Computed values

Crystal & Space group & Case & Functional & Remark & Result & experiment \\
\hline
HfNb2Mn & Immm & - & r2SCAN+rVV10 & - & theoretical energy band gap 0.00 eV & - \\
Cr2 V3 W7 & Immm, No. 71 & biaxial ε∥ = +2.4%, (100) plane & DFT-PBEsol & - & volume 14.6 Å^3/atom & - \\
As1 O8 Sr3 V1 & R3m, No. 160 & - & PET-MAD-S 1.6 (machine-learned potential) & - & bulk modulus 92 GPa & - \\
Fe1 Na1 S2 & C2/m, No. 12 & - & MS0 & not the ground state; doubtful: it relaxed to a cell whose proportions differ from the given one's by over 8% & volume 18.6 Å^3/atom & Fe1 Na1 S2 (I222): volume 22.84 Å³/atom (diffraction) \\
Pb6CdSTe6 & R3m & +0.75% biaxial strain in the (0001) plane & DFT-HSE06 & - & cell parameter a 4.543 angstrom; c lattice constant 76.53 angstrom; density 7.843 g/cc; ⟨dNN⟩ 3.165 angstrom; minimum first-shell coordination distance d_min of Pb 3.042 angstrom; longest Pb–X distance (X = first-shell neighbor) 3.261 angstrom & - \\
Sr3Ca5As4 & C2 & +3.38% shear strain between [010] and [001] & DFT-r2SCAN & - & energy relative to the unstrained structure 1.878 meV/atom; σ_shear 0.757 GPa & - \\
GaAl2BN4 & I-4 & - & DFT-PBEsol & - & elastic tensor component C13 175.4 GPa; elastic tensor component C33 336.3 GPa; elastic tensor component C44 202.0 GPa; Poisson's ratio (Hill) 0.241; empirically estimated Vickers hardness 21.82 GPa; polycrystalline longitudinal sound velocity 10.02 km s⁻¹ & - \\
Ag1 Cu1 In4 & P4/mmm, No. 123 & - & DFT-r2SCAN & - & lowest zone-center optical phonon frequency (negative if imaginary) 68.82 cm^-1 & - \\
AsOF & P-1 & at 8 GPa & r2SCAN+D3(BJ) & - & volume 12.1 Å^3/atom & - \\
Fr2 Se3 & Cmc21, No. 36 & - & PET-MAD-S 1.6+D3(BJ) (machine-learned potential) & - & E_form -0.94 eV/atom & - \\
magnesium sulfide & R3m, No. 160 & - & DFT-r2SCAN & - & lowest zone-center optical phonon frequency (negative if imaginary) 37.92 cm^-1; mean phonon thermal conductivity κph at a temperature of 300 K 29.05 W/(m·K); in-plane (⊥ c) lattice thermal conductivity at 300 K 30.80 W/(m·K); c-axis phonon thermal conductivity κph at T = 300 K 25.55 W/(m·K); isotopically pure lattice thermal conductivity κ_pure at 300 K, averaged over x, y and z 30.73 W/(m·K) & - \\
InGa2Al2P5 & I-4m2 & - & PET-MAD-S 1.6 (machine-learned potential) & - & E_form -0.56 eV/atom & - \\